As measured, unstrained CdS (P63mc) has a volume of 25.12 Å³/atom (diffraction). When wurtzite CdS (P63mc) (+0.75% biaxial strain in the (0001) plane) is calculated with Stillinger-Weber (force field), the atomic volume is 25 A^3/atom.
When trigonal Bi7AsSe4 (P3m1) (shear strain of +3% between the [1-100] and [0001] directions) is calculated with PBE+D3(BJ) (remark: doubtful), the total energy per atom referenced to zero strain is 0.950 meV per atom.
We ran DFT-PBE on Pb2HfSnO6 (P4/mmm) and found that its theoretical smallest direct gap is 2.453 eV.
Experiment gives FeRbCl3 (P63/mmc) an ordered moment of 2 μB (for Fe, 1.6 K, neutron powder diffraction). We ran HSEsol on hexagonal FeRbCl3 (P63/mmc) and found that its maximum site-projected spin moment is 3.636 Bohr magnetons.
When cubic WV (Pm-3m) is calculated with DFT-PBE, the mass per unit volume is 13.35 g/cc, the mean distance to the closest neighbouring atom is 2.667 angstrom, the unit-cell parameter a is 3.080 angstrom and the minimum nearest-neighbour distance for W is 2.667 angstrom.
When Ga3P2Sb (I-4m2) is calculated with PET-OMat-S (machine-learned potential), the C44 is 47.12 GPa, the VRH Poisson's ratio is 0.246, the Vickers hardness (empirical model) is 5.672 GPa, the polycrystalline longitudinal elastic wave velocity vl is 4.935 km/s, the transverse acoustic velocity vT in polycrystalline form is 2.862 km/s and the Debye temperature from elastic constants is 329.2 K.
When rhombohedral AgMo (R-3m) is calculated with DFT-PBEsol (remark: without LO-TO splitting), the highest phonon wavenumber at q = 0 (without LO–TO splitting) is 203 cm^-1.
When wurtzite SiGe (P63mc) is calculated with DFT-PBE (remark: doubtful), the CBM effective mass is 0.13 mₑ.
When AlCo2Ti (Fm-3m) is measured, the ordered moment is 0.35 μB (for Co). When tetragonal AlCo2Ti (P4/mmm) is calculated with DFT-PBE, the mean density of states in a window of roughly ±0.2 eV centred on EF is 0.536 states/eV per atom, the mean Fermi speed is 2.961 10⁵ m/s, the electron spin polarization in an energy window around EF is 42.03 % and the maximum site-projected spin moment is 0.537 Bohr magnetons.
We ran SCAN on rhombohedral elemental antimony (under biaxial strain of +2% in the (0001) plane) and found that its total energy per atom referenced to zero strain is 7.869 meV per atom and its ⟨σ∥⟩ (tension positive) is 2.056 GPa.
In the lab, AlN (P63mc) at ambient pressure shows an electronic permittivity of 4.6. We ran DFT-r2SCAN on 2H-aluminium nitride (at 3 GPa) and found that its lowest zone-centre optic mode frequency (negative when imaginary) is 249.5 cm^-1 and its average electronic part of the relative permittivity is 4.179.
We ran DFT (LDA) on B2 RhY (at 8 GPa) and found that its theoretical band gap Eg is 0.0 eV.